We ran GGA-PBEsol on NaBiS2 [R-3m] (+1.5% biaxial strain in the (0001) plane) and found that its a-axis lattice constant is 4.073 Å, its cell length c is 19.90 Å, its ρ is 5.161 g/cm^3, its average distance from each atom to its closest neighbor is 2.855 Å, its shortest center-to-vertex distance in the Na coordination polyhedron is 2.924 Å and its longest Na–X distance (X = first-shell neighbor) is 2.924 Å.
When tetragonal TiBaO3 (-1.5% biaxial strain in the (001) plane) is calculated with rigid-ion Morse (force field) (remark: doubtful), the strain energy Es is 4.004 meV atom⁻¹ and the half-trace of the in-plane stress tensor (compression negative) is -3.386 GPa.
We ran HSE on MoWSe2Te2 [P3m1, #156] (+3% biaxial strain in the (0001) plane, other dimensions held) and found that its theoretical lowest direct bandgap is 1.319 eV.
When Al4AgNi3 [Cmmm, #65] (+1.5% biaxial strain in the (001) plane, other dimensions held) is calculated with CHGNet 0.3.0 (machine-learned potential), the strain energy Es is 4.867 meV atom⁻¹ and the half-trace of the in-plane stress tensor (compression negative) is 3.862 GPa.
Measurements on unstrained TiO2 (P42/mnm) find a highest zone-centre phonon of 828 cm⁻¹ (300 K, polarised Raman). When TiO2 [Fd-3m, #227] (+1.5% biaxial strain in the (001) plane) is calculated with GGA-PBE (remark: without LO-TO splitting), the highest-frequency Γ mode without LO–TO splitting is 960 1/cm.
We ran TPSS on VSr2LuO6 [P4/mmm, #123] and found that its near-Fermi-level density of states (DOS, window half-width ≈ 0.2 eV) is 0.176 states/eV per atom.
When Al2GaSb3 [P3m1, #156] (+2.4% biaxial strain in the (10-10) plane, other dimensions held) is calculated with r²SCAN+D3(BJ)-ATM+SOC, the strain energy Es is 13.60 meV atom⁻¹ and the half-trace of the in-plane stress tensor (compression negative) is 2.977 GPa.
When Na2H2SbCl [Pm, #6] is calculated with GGA-PBE, the formation energy is -0.5 eV atom⁻¹.
We ran r²SCAN on Al4P3As [Cm, #8] (-2.4% uniaxial strain along [010]) and found that its average volume per atom is 21 Å³/atom.
We ran AM05 on NbAgO3 [Pm-3m, #221] and found that its average electron effective mass is 0.37 m_0.
We ran EAM (force field) on CuNi2Co [C2/m, #12] and found that its Voigt–Reuss–Hill shear modulus is 75.62 GPa, its polycrystalline Young's modulus (Hill) is 197.2 GPa, its ν (Hill average) is 0.304, its longitudinal wave velocity of the polycrystalline aggregate is 5.485 km/s, its shear sound speed (polycrystalline) is 2.913 km/s and its θD^el is 433.5 K.
When Al2PSb [R3m, #160] (-1.5% biaxial strain in the (10-10) plane) is calculated with GGA-PBEsol (remark: without LO-TO splitting), the highest-frequency Γ mode without LO–TO splitting is 427 1/cm.
We ran PET-OMAD-S (machine-learned potential) on Al2InBSb4 [P3m1, #156] and found that its C44 is 15.57 GPa.
We ran PBE+D3(BJ) on SnGa2Cd3O8 [Cm, #8] and found that its theoretical band gap is 0.4 eV.
We ran r²SCAN on VHf6SiC4 [P-6m2, #187] (on the lattice of Ti6VSiC4) and found that its DOS spin polarization near EF is 17.79 %.
When AgMo [Cmmm, #65] (+2.4% uniaxial strain along [100], other dimensions held) is calculated with MACE-MPA-0 (machine-learned potential) (remark: without LO-TO splitting), the highest-frequency Γ mode without LO–TO splitting is 162 1/cm.